DFT results

crystal & space group & case & functional & remark & calculated energy band gap [eV] & expt. \\
\hline
SrCa(O$_2$)$_2$ & C2/m & - & r2SCAN+rVV10 & - & 3.00 & - \\
Cd$_2$Si$_2$BiP$_3$ & C2 & - & r2SCAN+rVV10 & - & 0.82 & - \\
Cu$_2$HgSiTe$_3$Se & Cm & - & DFT-r2SCAN & - & 0.14 & - \\
La$_4$Cu$_3$Sb$_8$ & I$\bar{4}$2m & - & r2SCAN+rVV10 & - & 0.00 & - \\
PbY$_4$N$_3$ & P6$_3$/mmc & - & DFT-HSE06 & - & 0.00 & - \\
Mg3PdCu & Cmcm & - & r2SCAN+rVV10 & - & 0.00 & - \\
Ca$_2$BiO$_2$(AsO$_4$) & Cmc2$_1$ & - & r2SCANh & - & 4.51 & - \\
Nd$_3$NS$_3$ & Pnma & start: r²SCAN & GW (G0W0@r2SCAN) & 4f levels left out & 2.46 & - \\
Fe2Ge3O8 & P63mc & - & DFT-HSE06 & - & 1.78 & - \\
Cd$_2$GeSiN$_4$ & I$\bar{4}$ & - & DFT-r2SCAN & - & 1.70 & - \\
InNb$_3$O$_9$ & P2$_1$ & - & DFT-HSE06 & - & 4.29 & - \\
Ge$_3$SiTe$_4$ & Pmn2$_1$ & - & DFT-HSE06 & - & 0.50 & - \\
YSbSe$_3$ & Pnma & - & DFT-HSE06 & - & 1.80 & - \\
Ag$_2$BeSiTe$_4$ & I$\bar{4}$ & - & HSE06 with spin-orbit coupling & - & 1.50 & - \\
strontium magnesium tantalate & P$\bar{3}$m1 & - & DFT-r2SCAN & - & 3.87 & - \\
weberite strontium pyroantimonate & - & - & DD-r2SCANH with spin-orbit coupling & - & 4.67 & band gap = 3.86 eV (powder, UV-vis diffuse reflectance) \\
Ruddlesden-Popper strontium orthotitanate & I4/mmm & - & DFT-HSE06 & - & 3.54 & band gap = 3.25 eV (powder, photoelectrochemical photocurrent spectrum) \\
perovskite calcium manganate & Pnma & - & DFT-HSE06 & - & 2.64 & optical gap = 1.55 eV (at room temperature, from the onset of optical conductivity) \\
Zn$_3$In$_2$Se$_6$ & R3 & - & G0W0 with spin-orbit coupling & - & 2.09 & - \\
Bi$_2$Te$_2$Se & R$\bar{3}$m & - & HSE06+D3 & - & 0.39 & band gap = 0.3 eV (n-type) \\
Ba$_3$Lu$_4$O$_9$ & R3 & - & r2SCAN+rVV10 & - & 3.87 & band gap = 5.64 eV (powder, diffuse reflectance) \\
La$_3$SbO$_7$ & Cmcm & - & DFT-HSE06 & - & 4.71 & - \\
Mg8Hg8Zn15BeSe32 & P-4 & - & HSEsol & - & 1.95 & - \\
beta-lithium beryllium silicate & - & - & DFT-HSE06 & - & 8.08 & - \\
Cd$_2$SnGeAs$_4$ & I$\bar{4}$ & - & r2SCAN+rVV10 & without spin-orbit coupling & 0.07 & - \\
BaAl4Se7 & Pmn21 & - & DFT-HSE06 & - & 3.41 & - \\
LaCu2Bi2 & P4/nmm & no spin & r2SCAN+rVV10 & - & 0.00 & - \\
La$_{12}$Bi$_3$AsO$_{28}$ & C2/m & - & r2SCANh & - & 2.75 & - \\
In$_2$TeSe & R3m & - & DD-RSH-CAM with spin-orbit coupling & - & 1.16 & - \\
Sm$_2$Pd$_4$Ga$_3$ & Cmce & - & DFT-r2SCAN & 4f levels left out & 0.00 & - \\
SrZn$_2$As$_2$ & P$\bar{3}$m1 & - & DD-RSH-CAM with spin-orbit coupling & - & 1.20 & - \\
LaMn2Ge2 & I4/mmm & - & DFT-r2SCAN & - & 0.00 & - \\